Computed values

CuIn2PS2 (100) surface (I-4m2), 6.0 Å thick film / DFT (PBEsol) (remark: doubtful) / work function 4.57 eV
VCoSi (110) surface (F-43m), 9.6 Å thick film / DFT (PBE) / work function 4.43 eV
GaHg (001) surface (P213), 8.6 Å thick film / DFT-LDA / work function 4.58 eV
Zr2N (100) surface (P42/mnm), 13.4 Å thick film / DFT-LDA / work function 3.49 eV
MnBi (P63/mmc), (10-10) surface, 3.7 Å film / DFT (PBEsol) / work function 4.12 eV
PdNiAl3 (11-20) surface (P3m1), 8.1 Å thick film / revPBE / work function 4.54 eV
Cu2Al5 (P-1), (010) surface, 17.0 Å film / PBE+D3(BJ) / work function 4.21 eV
TiAl4 (11-20) surface (R-3m), 8.8 Å thick film / DFT (PBEsol) / work function 3.75 eV
hexagonal Na3Sb (P63/mmc), (10-10) surface, 9.3 Å film / DFT-LDA / work function 3.34 eV
MnNi4 (110) surface (I4/mmm), 5.1 Å thick film / vdW-DF (remark: doubtful) / work function 4.52 eV
RuNiAl2 (110) surface (P4/mmm), 6.4 Å thick film / vdW-DF-cx / work function 4.69 eV
ZrIr3, (111) film, about 9 Å thick, with Ru for the outermost Ir / DFT (PBEsol) / work function 4.54 eV
MoCr2Si6 (001) surface (C222), 6.4 Å thick film / PBE+rVV10L (remark: doubtful) / work function 4.44 eV
GaS, neutral Ga-on-S antisite (Ga_S) in a sheet, supercell of 36 atoms / r²SCAN+rVV10 (remark: doubtful) / work function 5.15 eV
LiIr (P-6m2), (11-20) surface, 4.0 Å film / DFT (PBEsol) / work function 3.71 eV
Sr2N (R-3m), (11-20) surface, 3.8 Å film / r²SCAN+D3(BJ) / work function 1.81 eV
SrMgScCd (110) surface (P4mm), 5.2 Å thick film / DFT-LDA / work function 3.35 eV
IrTe2 (Pa-3), (001) surface, 9.8 Å film / vdW-DF-cx / work function 4.60 eV; vs experiment: IrTe2 (P-3m1): work function 5.3 eV (single crystal, (001) face, 298 K, photoemission secondary-electron edge)
NbMoS3Se, Cl-for-S substitution (Cl_S) (site 1 of 3) in a sheet, 8.33% Cl doping / DFT (PBE) (remark: doubtful) / work function 5.76 eV
FeCoB2 (010) surface (Pmc21), 7.8 Å thick film / DFT (PBEsol) / work function 4.78 eV
TiSi, film with its surfaces parallel to the (001) planes, ~10 Å thick, outermost Si replaced by Al / DFT (PBEsol) / work function 4.26 eV
CoNiCu (110) surface (I4mm), 7.1 Å thick film / DFT (PBEsol) / work function 4.57 eV
ThCu2, film with its surfaces parallel to the (10-11) planes, ~10 Å thick, outermost Cu replaced by Au / r²SCAN+SOC / work function 3.66 eV
MnP-type CrP (010) surface (Pnma), 9.1 Å thick film / DFT (PBE) (remark: doubtful) / work function 4.50 eV
ZrV2CN2 (11-20) surface (P3m1), 4.5 Å thick film / DFT (PBEsol) / work function 3.69 eV
rock-salt SnSe (Fm-3m), (110) surface, 19.2 Å film / DFT (r2SCAN) / work function 4.17 eV; vs experiment: SnSe (Pnma): work function 3.9 eV
FeCoAs2 (Pmn21), (010) surface, 10.4 Å film / DFT (PBE) (remark: doubtful) / work function 4.66 eV
MnFe2Ni3 (001) surface (P2/m), 18.2 Å thick film / DFT (PBE) / work function 4.60 eV
Co2PtAl (110) surface (Pmmm), 4.3 Å thick film / DFT (PBE) / work function 4.73 eV
NiAl2 (001) surface (Immm), 16.0 Å thick film / DFT (r2SCAN) / work function 4.14 eV
LiAu3, film with its surfaces parallel to the (111) planes, ~9 Å thick, outermost Au replaced by Pd / vdW-DF-C09 / work function 4.61 eV
TaWSe4 (C2/m), two-dimensional structure, N = 2 layers / PBE+D3(BJ) / work function 5.33 eV